Simulation summary

orthorhombic Zr3Co6Al2In (Immm, No. 71); r²SCAN; theoretical density 7.712 g/cm^3; average distance from each atom to its closest neighbor 2.596 Å; unit-cell parameter a 4.321 Å; b 6.120 Å; length of lattice vector c 12.96 Å; mean Al–neighbor distance (8 nearest neighbors) 2.617 Å
tetragonal potassium aluminate (I-42d, No. 122); GGA-PBEsol; volume per atom 14.3 Å3/atom [observed: KAlO2 (Pbca): volume 14.35 Å³/atom (diffraction)]
rhombohedral YInS2 (R-3m, No. 166); r²SCAN; theoretical density 4.316 g/cm^3; average distance from each atom to its closest neighbor 2.866 Å; unit-cell parameter a 3.985 Å; length of lattice vector c 22.48 Å; avg. NN distance at the Y site (6 neighbors) 2.751 Å
monoclinic Mg2ZnN2 (C2/m, No. 12); r²SCAN+rVV10; heat of formation -0.63 eV/atom